Zr-In compound ZrIn3 (I4/mmm, #139), (101) facet
functional: r2SCAN+rVV10
work function: 4.32 eV

MoSe2: monolayer MoSe2 with 1 Mo, 1 Ti and 1 H added, structure 3d98b1
functional: our DFT code (PBEsol)
energy relative to the starting structure: 3.72 eV

zinc-blende GaP (F-43m, #216)
functional: optB86b-vdW
formation enthalpy: -0.41 eV/atom
measured: formation enthalpy -102.5 kJ/mol (zincblende, 300 K)

Rh-Be compound RhBe3 (Pm-3m, #221), treated as non-magnetic
functional: PBE
crystal density: 5.62 g/cm3
cohesive energy per atom: 4.62 eV/atom
total density of states (TDOS) at EF: 0.40 per eV per atom

AlOF (Fddd, #70)
functional: r²SCAN
modulus of rigidity: 129 GPa
Young's modulus: 322 GPa

defect chalcopyrite ZnGa2Te4 (I-4)
functional: r2SCAN+rVV10
formation enthalpy: -0.45 eV/atom

SrAl2GeO6 (P-1, #2)
functional: a learned potential, which relaxed it where DFT didn't
MLFF-relaxed volume: 11.39 Å^3/atom
MLIP formation energy of the MLIP-relaxed structure: -3.062 eV/atom
energy above hull after MLIP-only relaxation: 22 meV per atom

sodium yttrium oxide (NaYO2) (R-3m, #166)
functional: r²SCAN
V/N: 13.8 Å^3/atom
measured: NaYO2 (C2/c): volume 13.62 Å³/atom (diffraction)

Na4BaSrO4 (P-3m1)
functional: r²SCAN
formation enthalpy: -1.95 eV/atom

Y–vacancy pair in polar HfO2 (four-coordinated vacancy site, Δμ(O) = −2 eV)
functional: VASP (HSE06 single points, Freysoldt)
trap depth of the first electron: 2.32 eV
relaxation energy of the first added electron: 1.32 eV

lone Sn in HfO2, 2 nm on 1.4 nm of SiO2
functional: our DFT code (r2SCAN, Freysoldt)
BE: 0.000 eV
threshold drift as log₁₀(ΔVTH/1 mV): -0.660
base-10 logarithm of the gate leakage current density in A·cm⁻²: -3.33
log₁₀ of the random telegraph noise (RTN) in µV: 1.94

Ac-Pd-In compound AcPd2In3 (Cmcm, #63)
functional: PBE
crystal density: 9.17 g/cm3
formation energy ΔEcp relative to the most competing phases: 52 meV per atom
cohesive energy per atom: 3.56 eV/atom
total density of states (TDOS) at EF: 0.50 per eV per atom

Ni-Cu-Zn compound Ni2Cu5Zn4 (I4/mmm, #139), (001) facet
functional: RPBE
remark: relaxed again to a volume 8% larger than its try's
H adsorption energy (RPBE): 0.08 eV
energy of adsorption of CH3 (GGA-RPBE): 1.01 eV
ΔE(*H) − ΔE(*CH3) (GGA-RPBE): -0.93 eV

LiCr4Ga8 (I4/mmm)
functional: r²SCAN
V/N: 16.1 Å^3/atom

sodium barium tantalum oxide (NaBa3TaO6) (R-3c, #167)
functional: an optimally tuned hybrid (PBE-based, with a spin-orbit correction)
offset of the lowest direct gap above the band gap, calculated with the optimally tuned hybrid: 0.00 eV

Sc-Nb compound ScNb4 (P4/nmm, #129)
functional: PBE
crystal density: 7.13 g/cm3
formation energy ΔEcp relative to the most competing phases: 44 meV per atom
cohesive energy per atom: 6.37 eV/atom
total density of states (TDOS) at EF: 1.53 per eV per atom